Calculated properties

tetragonal Al1 Ca1 Mg1 Zn2 (I-4m2, No. 119), (001) plane strained biaxially by +0.75% by HSE06 => N(E) within ~0.2 eV of E_F 0.401 states/eV per atom, strain energy per atom 0.504 meV atom⁻¹, ⟨σ_∥⟩ (tension positive) 0.446 GPa
tetragonal Al6 Mo1 V1 (P4/mmm, No. 123) by r2SCAN => V/N 14.7 A^3/atom
Li3PO4 (P-43m) by PBEsol => V/N 15.4 A^3/atom [experiment: Li3PO4 (Pnma): volume 9.93 Å³/atom (diffraction)]
Li2SrCaBi2 (P-3m1), on the lattice of Li2SrCaSb2 by PBE0 => theoretical lowest direct band-gap energy E_dir 2.004 eV